DFT results

When Hf4S4Se3Te in No. 156 is calculated with vdW-DF3-opt1, the density of states within about 0.4 eV of the Fermi energy is 0.202 states/eV per atom. We ran r²SCAN on the V_Ga^{×} defect (14-fold site) in Ga8Pd4Y in No. 12 (26 atoms per supercell) and found that its density of states within about 0.4 eV of the Fermi energy is 0.353 states/eV per atom. When the V_Ir^{×} defect (site 2 of 2) in ZnIr4Nb5 in No. 123 (40 atoms per supercell) is calculated with PBEsol, the density of states within about 0.4 eV of the Fermi energy is 0.815 states/eV per atom. When face-centered cubic Al is calculated with r²SCAN (remark: doubtful: the k-mesh, or the interpolation on it, may be too coarse), the density of states within about 0.4 eV of the Fermi energy is 0.378 states/eV per atom. We ran HSE06 on L12 GaFe3 and found that its density of states within about 0.4 eV of the Fermi energy is 0.383 states/eV per atom, its spin polarisation near the Fermi level is -43.13 % and its maximum spin magnetic moment on a single atom is 2.827 μ_B. In the lab, GaFe3 (Fm-3m) shows an ordered moment of 2.5 μB (for Fe). When Pd6NbMg in No. 123 is calculated with r²SCAN+SOC, the density of states within about 0.4 eV of the Fermi energy is 0.487 states/eV per atom. We ran PBEsol on the Sn_Mg^{×} defect (site 3 of 5) in Sn3InMg12 in No. 123 (32 atoms per supercell) and found that its density of states within about 0.4 eV of the Fermi energy is 0.367 states/eV per atom. We ran HSE06 on ZnRh2Nb in No. 139 and found that its density of states within about 0.4 eV of the Fermi energy is 0.279 states/eV per atom. When the Bi_S defect (site 3 of 4) in Pt4S4Se3Te in No. 6 (1 of 8 replaced) is calculated with HSE06+D3(BJ), the density of states within about 0.4 eV of the Fermi energy is 0.161 states/eV per atom. We ran HSE06 on Zr substituting for Nb in V3TaNb2C6 in P-1 (1 in 4) and found that its density of states within about 0.4 eV of the Fermi energy is 0.334 states/eV per atom. When the V_Al^{×} defect in Al2Au4Mn in No. 139 (28 atoms per supercell) is calculated with r²SCAN, the density of states within about 0.4 eV of the Fermi energy is 0.392 states/eV per atom, the spin polarisation near the Fermi level is 0.59 % and the maximum spin magnetic moment on a single atom is 3.964 μ_B. When Cu9NiPt2 in No. 164 is calculated with optB88-vdW, the density of states within about 0.4 eV of the Fermi energy is 0.543 states/eV per atom.